We ran DFT-r2SCAN on W9Re2N18 (P-62m) (remark: the magnetic order is undecided) and found that its net moment is 0.07 μB/atom.

When PtBe (P2$_{1}$3, #198) is calculated with DFT-HSE06, the theoretical band gap is 0.00 eV.

When V$_{17}$Fe$_{3}$Sb$_{16}$ (P2/m, #10) (spin polarisation off) is calculated with DFT-r2SCAN, the volume is 19.1 Å³/atom.

When Ca3RuO6 (R-3) is calculated with DFT-r2SCAN, the elongation of the equilibrium shape is 1, the flatness of the equilibrium shape is 1, the share of the equilibrium shape on its main form of face is 21 %, the mean surface energy of the equilibrium shape is 0.95 J/m², the formation energy of a 5 nm particle is -2.305 eV per atom and the sphericity of the equilibrium shape is 0.96.

We ran DFT-r2SCAN on VSi$_{2}$ (I4/mmm, #139) and found that its density is 4.72 g/cm³, its cohesive energy is 5.05 eV/atom and its states at Fermi level is 0.378 per eV per atom. Experimentally, VSi2 (C40, P6222) has a density of 4.71 g/cm³ (calculated from X-ray cell).

We ran DFT-HSE06 on wurtzite BeSe (P63mc) and found that its theoretical least direct gap is 4.98 eV, its density is 4.28 g/cm³ and its energy above competing phases is 7 meV/atom. In experiments on BeSe (sphalerite, F-43m), the density is 4.315 g/cm³. In experiments on BeSe (zincblende, F-43m), the smallest direct gap is 5.5 eV (direct gap at zone centre).

When ordered W$_{0.75}$Mo$_{0.25}$C (P$\bar{6}$m2, #187) is calculated with DFT-PBEsol, the density is 14.08 g/cm³, the energy above competing phases is 1 meV/atom and the states at Fermi level is 0.17 per eV per atom.

We ran r2SCAN+rVV10 on the (001) surface of orthorhombic PdS2 (Pbca) and found that its surface energy is 0.23 J/m2.

When NaSr3SbO6 (C2/c) is calculated with DFT-r2SCAN, the net moment is 0.00 μB/atom.

When Ta$_{2}$IrAl$_{3}$ (R$\bar{3}$m, #166) is calculated with r2SCAN, from the Fermi surface, the mean plasma frequency is 3.69 eV.

We ran DFT-r2SCAN on HfV$_{2}$O$_{7}$ (C2, #5) and found that its volume is 14.8 Å³/atom. Experimentally, HfV2O7 (Pa-3) has a volume of 16.77 Å³/atom (diffraction).

We ran the study of doping limits (r2SCAN+rVV10, against HSE06's band edges) on ScSbSi$_{2}$Se$_{6}$ (R3, #146) and found that its p-type doping limit above the valence-band top is 0.10 eV, its n-type doping limit below the conduction-band bottom is 0.88 eV and its lower doping limit is 0.10 eV.